Cs4Ru2OCl10 (Pbca): theory against experiment

Volume: calculated: r²SCAN+rVV10 29.11 Å³/atom | lab: 30.08 Å³/atom (293 K, diffraction)